{"formula": "alpha-GeTe", "case": "+2% biaxial strain in the (11-20) plane", "xc": "DFT (LDA)", "volume per atom [Å³/atom]": 27, "lab value": "unstrained GeTe (Fm-3m): volume = 26.81 Å³/atom (diffraction)"}
{"formula": "rock-salt NZr", "sg": "Fm-3m", "case": "at 8 GPa", "xc": "DFT-PBE", "volume per atom [Å³/atom]": 12, "lab value": "NZr (Fm-3m) at ambient pressure: volume = 11.99 Å³/atom (diffraction)"}
{"formula": "HfMoN2", "sg": "P-6m2", "xc": "DFT (r2SCAN)", "volume per atom [Å³/atom]": 11}
{"formula": "α-Sn", "sg": "Fd-3m", "case": "-0.8% biaxial strain in the (110) plane", "xc": "DFT-PBEsol", "volume per atom [Å³/atom]": 35, "lab value": "unstrained Sn (Fd-3m): volume = 34.19 Å³/atom (diffraction)"}
{"formula": "zinc-blende InP", "sg": "F-43m", "case": "at 2 GPa", "xc": "GFN1-xTB (tight binding)", "volume per atom [Å³/atom]": 26, "lab value": "InP (F-43m) at ambient pressure: volume = 25.03 Å³/atom (diffraction)"}
{"formula": "tetragonal Pt₂Si", "case": "-1.5% biaxial strain in the (001) plane", "xc": "DFT-PBEsol", "volume per atom [Å³/atom]": 15, "lab value": "unstrained Pt2Si (I4/mmm): volume = 15.49 Å³/atom (diffraction)"}
{"formula": "alpha-GaLiO₂", "sg": "R-3m", "xc": "PET-OMAD-S (machine-learned potential)", "volume per atom [Å³/atom]": 9, "lab value": "GaLiO2 (Pna21): volume = 10.75 Å³/atom (diffraction)"}
{"formula": "Si₃Sn", "sg": "Fmm2", "case": "+1% biaxial strain in the (001) plane", "xc": "optB88-vdW", "volume per atom [Å³/atom]": 25}
{"formula": "B1 LaSb", "xc": "DFT-PBE", "volume per atom [Å³/atom]": 35, "lab value": "volume = 34.17 Å³/atom (diffraction)"}
{"formula": "zinc-blende AlAs", "case": "-0.5% uniaxial strain along [001]", "xc": "DFT (r2SCAN)", "volume per atom [Å³/atom]": 23, "lab value": "unstrained AlAs (F-43m): volume = 22.67 Å³/atom (diffraction)"}
{"formula": "B1 PbS", "case": "started as rocksalt", "xc": "DFT (LDA)", "volume per atom [Å³/atom]": 25, "lab value": "volume = 25.98 Å³/atom (200 K, diffraction)"}
{"formula": "Mg₃O₄Zn", "sg": "Pm-3m", "xc": "DFT (LDA)", "volume per atom [Å³/atom]": 9}